First-principles data

## Rb2SiH6 (Fm-3m, No. 225)
DFT (r2SCAN) results
enthalpy of formation: -0.26 eV atom⁻¹

## TlSmO2 (R-3m, No. 166)
a fit to the RPA's screening (on r²SCAN's bands) results
range-separation parameter: 1.30 Å⁻¹

## LuSCl (Pmmn, No. 59), temperature: 300
r²SCAN+D4 results
max. principal κL (300 K, BTE, r2SCAN): 11.29 W m-1 K-1
r2SCAN-BTE orientationally averaged lattice thermal conductivity at 300 K in the isotopically pure limit: 6.83 W m-1 K-1
four-phonon contribution to the total scattering rate of heat-carrying phonons at 300 K (BTE, r2SCAN): 16 %
phonon MFP at 50% of cumulative κL at 300 K from the Boltzmann transport equation with r2SCAN: 47.8 nm

## Rh3Zn (I4/mmm)
r²SCAN, from the optical spectrum results
free-carrier plasma frequency ωp: 4.49 eV

## Bi2InSe4I (R3m, No. 160)
hybrid DFT (HSE06) results
theoretical Eg: 1.37 eV

## α-bismuth tetratitanate
hybrid DFT (HSE06) results
net spin moment: 0.00 Bohr magnetons per atom

## Na3Sn2Cl7 (P1, No. 1)
r²SCAN, of the electrons alone, at long wavelengths results
Δn: 0.161
refraction index: 1.776

## NaVWO6 (Cm), start: r²SCAN
GW (G0W0 from r²SCAN) results
theoretical Eg: 5.13 eV

## rhombohedral CaC6
PBEsol, fully quasi-harmonic results
fully quasi-harmonic average linear thermal expansivity at 300 K using the PBEsol functional: 6.5 10⁻⁶/K

## Cs2KSbF6 (R3, No. 146)
DFT (r2SCAN) results
atomic volume: 21.1 A^3/atom

## BiCu2SbSe4 (Pmn2_1, No. 31)
DFT (r2SCAN) results
atomic volume: 27.9 A^3/atom

## ScO(OH) (scandium oxyhydroxide) (Pmn2_1, No. 31)
DFT (r2SCAN) results
remark: without LO-TO splitting
top zone-centre optical mode: 3128 cm-1

## HfTe3 (C2/m)
rev-vdW-DF2 results
enthalpy of formation: -0.60 eV atom⁻¹

## Pt3In2Al (P6/mmm, No. 191)
DFT (r2SCAN) results
net spin moment: 0.00 Bohr magnetons per atom

## Rb2PdSe2 (Immm, No. 71)
r²SCAN+rVV10 results
orientation-averaged dn/dp: 12.57 10⁻³ per GPa
largest stress-optical coefficient: 56.1 per TPa
maximum M2 (longitudinal acoustic mode): 74.61 10⁻¹⁵ s³/kg
max. Brillouin FOM (n⁷p²/ρv): 786.3 10⁻⁹ m² s/kg

## CaMg2Pt2 (P4/mmm)
DFT (PBEsol) results
intrinsic resistivity at 300 K: 7.5 μΩ·cm

## KMgBO3 (C2/m, No. 12)
r²SCAN+rVV10 results
enthalpy of formation: -2.60 eV atom⁻¹

## Ba2UO2Br2F4 (C2/m, No. 12)
DFT (r2SCAN) results
theoretical density: 5.57 g cm⁻³
signed distance to the hull of all other phases (positive above): 43 meV per atom
cohesion energy: 5.36 eV atom⁻¹

## InSiP2N5 (P2_12_12_1, No. 19)
DFT (r2SCAN) results
net spin moment: 0.00 Bohr magnetons per atom

## LiCoBeAl (P4mm, No. 99)
DFT (r2SCAN) results
enthalpy of formation: -0.18 eV atom⁻¹

## GaSbO4 (P21/c)
an independent-particle absorption spectrum (r²SCAN+rVV10, shifted to HSE06's gap) results
Δn at 589 nm: 0.088
index of refraction n for 589 nm light: 1.97
theoretical absorption onset offset E_onset − Eg: 0.68 eV

## WS2 (tungsten disulfide) (P-6m2, No. 187)
r²SCAN+D4 results
theoretical Eg: 1.53 eV
lab value: WS2 (P-6m2): optical gap = 2.0 eV (film, 1 layer, photoluminescence)

## β′-AgZn (Pm-3m, No. 221)
DFT (r2SCAN) results
theoretical density: 9.29 g cm⁻³
signed distance to the hull of all other phases (positive above): 17 meV per atom
cohesion energy: 2.20 eV atom⁻¹
total density of states (TDOS) at EF: 0.23 per eV per atom

## NaBaIrH6 (F-43m)
DFT (r2SCAN) results
r²SCAN fraction of the positive part of CTE(300 K) compensated by modes with γi < 0: 0.0 %

## RbNbS3 (Cmc21)
G0W0 with spin-orbit coupling results
theoretical Eg: 1.63 eV

## CuAlSn2P4 (I-4, No. 82)
DD-r²SCANH with spin-orbit coupling results
theoretical Eg: 1.44 eV

## Li2Ga3SbO8 (R-3m, No. 166)
DFT (r2SCAN) results
atomic volume: 10.5 A^3/atom

## MgGa2Ge2O8 (P2_1/c, No. 14)
DD-r²SCANH with spin-orbit coupling results
theoretical Eg: 6.80 eV

## CsAu (cesium auride) (Pm-3m, No. 221)
r²SCAN with spin-orbit coupling results
VBM spin splitting (r2SCAN): 0.000 meV
r2SCAN Rashba coefficient αR at the valence band maximum: 0.00 eV Å
r2SCAN spin splitting at the conduction band minimum: 0.000 meV
CBM Rashba splitting parameter calculated with r²SCAN: 0.00 eV Å
ΔE_valley (VBM, r2SCAN): 0.000 meV

## Na2ZrHg3 (P4/mmm, No. 123)
DFT (r2SCAN) results
theoretical density: 8.78 g cm⁻³
signed distance to the hull of all other phases (positive above): 65 meV per atom
cohesion energy: 1.73 eV atom⁻¹
total density of states (TDOS) at EF: 0.47 per eV per atom

## Cs2NaSbF6 (Fm-3m, No. 225)
a symmetry test for piezoelectricity results
highest thin-film figure of merit for energy harvesting (e31,f²/ε): 0.0 GPa
hydrostatic piezoelectric coefficient dh: 0.0 pC/N
maximum shear piezoelectric coefficient: 0.0 pC/N
maximum thickness-shear electromechanical coupling coefficient k²: 0.0 %

## Mg4Cd2In2Te (I4/mmm), wavelength: 800, thickness: 10
PBE, from the optical spectrum results
free-carrier plasma frequency ωp: 6.05 eV